{"formula": "BiSnSbTe4", "sg": "R3m", "case": "2D slab, 1-layer", "xc": "optB88-vdW", "electron affinity [eV]": 4.58}
{"formula": "Re3Se4Cl", "sg": "P-1", "case": "2D slab, 2-layer", "xc": "PBE+D3(BJ)", "electron affinity [eV]": 5.15}
{"formula": "β-tritin tetranitride", "sg": "P63/m", "case": "(10-10) surface, thickness t = 7.6 Å", "xc": "HSEsol", "electron affinity [eV]": 6.09}
{"formula": "potassium fluoride", "sg": "Fm-3m", "case": "(001) surface, thickness t = 10.8 Å", "xc": "TPSS", "electron affinity [eV]": 0.64}
{"formula": "corundum-type diindium trioxide", "sg": "R-3c", "case": "(0001) surface, thickness t = 9.7 Å", "xc": "r²SCAN", "electron affinity [eV]": 4.86, "measured": "In2O3 (Ia-3): electron affinity 4.3 eV"}
{"formula": "Rb2CO3", "sg": "P63/mcm", "case": "(10-11) surface, 4.1 Å film", "xc": "PBE0@PBE", "electron affinity [eV]": 0.39}
{"formula": "lanthanum yttriate", "sg": "P3m1", "case": "(11-20) surface, thickness t = 7.6 Å", "xc": "vdW-DF-cx", "electron affinity [eV]": 1.87}
{"formula": "orthorhombic zinc germanium dinitride", "case": "(100) surface, thickness t = 5.4 Å", "xc": "revPBE+D3(BJ)", "electron affinity [eV]": 3.99}
{"formula": "In5P3As2", "sg": "I-4m2", "case": "(100) surface, thickness t = 8.4 Å", "xc": "HSE", "electron affinity [eV]": 3.67}
{"formula": "Al2GaP3", "sg": "Imm2", "case": "(010) surface, thickness t = 17.5 Å", "xc": "GGA-PBE", "electron affinity [eV]": 4.33}
{"formula": "AgP2SbSe6", "sg": "C2", "case": "2D slab, 1-layer", "xc": "HSE06@PBE", "electron affinity [eV]": 3.68}
{"formula": "Pb2Ge6S3Se5", "case": "2D slab", "xc": "HSE", "electron affinity [eV]": 3.68}
{"formula": "ZnCdS2", "sg": "P3m1", "case": "(11-20) surface, thickness t = 5.9 Å", "xc": "HSE06@PBE", "electron affinity [eV]": 3.51}
{"formula": "GeSi2N4", "sg": "P21/m", "case": "(100) surface, thickness t = 13.5 Å", "xc": "PBEsol+D3", "electron affinity [eV]": 5.60}
{"formula": "Bi4SeS5", "sg": "Pm", "case": "sheet, 3 layers", "xc": "HSE06@PBE", "remark": "doubtful", "electron affinity [eV]": 4.94}
{"formula": "Te5Se", "sg": "P2", "case": "(100) surface, thickness t = 5.8 Å", "xc": "PBEsol+D3(BJ)", "electron affinity [eV]": 4.70}
{"formula": "common salt", "case": "(110) surface, thickness t = 10.1 Å", "xc": "PBE+rVV10L", "electron affinity [eV]": 2.08, "measured": "NaCl (Fm-3m): electron affinity 0.8 eV (published photoelectric threshold minus luminescence-excitation gap)"}
{"formula": "orthorhombic zinc monoarsenide", "case": "(010) surface, thickness t = 11.0 Å", "xc": "vdW-DF2", "electron affinity [eV]": 4.15}
{"formula": "Sb3InGa2Se6Te3", "case": "sheet", "xc": "HSE", "remark": "doubtful", "electron affinity [eV]": 4.07}
{"formula": "Al4GaP5", "sg": "I-4", "case": "(100) surface, thickness t = 8.6 Å", "xc": "GGA-PBE", "electron affinity [eV]": 4.85}
{"formula": "W2MoS5Se", "sg": "Cm", "case": "sheet, 1 layer", "xc": "PBE+D3(BJ)", "remark": "doubtful", "electron affinity [eV]": 4.02}
{"formula": "GaSe", "sg": "P-6m2", "case": "sheet, 4 layers", "xc": "LDA", "electron affinity [eV]": 4.19, "measured": "GaSe (phase not stated): electron affinity 3.35 eV"}
{"formula": "CdSnPBi", "sg": "R3m", "case": "(11-20) surface, thickness t = 4.5 Å", "xc": "GGA-PBE", "electron affinity [eV]": 4.06}
{"formula": "BiAsSe2Te", "sg": "R3m", "case": "2D slab, 2-layer", "xc": "PBE+D3(BJ)", "remark": "doubtful", "electron affinity [eV]": 4.93}
{"formula": "wurtzite MgO", "sg": "P63mc", "case": "(10-10) surface, 14.3 Å film", "xc": "GGA-PBEsol", "electron affinity [eV]": 2.59, "measured": "MgO (Fm-3m): electron affinity 1 eV"}
{"formula": "Mg2HgSeTe2", "sg": "Imm2", "case": "(100) surface, thickness t = 4.5 Å", "xc": "PBEsol+D3", "electron affinity [eV]": 3.32}
{"formula": "Cd2Zn2S3Te", "sg": "P3m1", "case": "(11-20) surface, 6.1 Å film", "xc": "r²SCAN", "electron affinity [eV]": 3.51}
{"formula": "α-germanium(II) selenide", "sg": "Pnma", "case": "2D slab, 4-layer", "xc": "rVV10", "electron affinity [eV]": 3.85, "measured": "GeSe (Pnma): electron affinity 4.27 eV (ionisation energy less the band gap)"}
{"formula": "Ge2SSe", "case": "2D slab", "xc": "GGA-PBEsol", "electron affinity [eV]": 3.41}
{"formula": "dicesium oxide", "sg": "R-3m", "case": "(11-20) surface, thickness t = 8.5 Å", "xc": "r²SCAN", "electron affinity [eV]": 1.05, "measured": "Cs2O (R-3m): electron affinity 0.6 eV"}
{"formula": "TiWO4", "sg": "Imm2", "case": "(100) surface, thickness t = 6.0 Å", "xc": "revPBE", "electron affinity [eV]": 3.57}
{"formula": "beta-GaInO3", "case": "(001) surface, thickness t = 11.8 Å", "xc": "TPSS", "electron affinity [eV]": 5.77}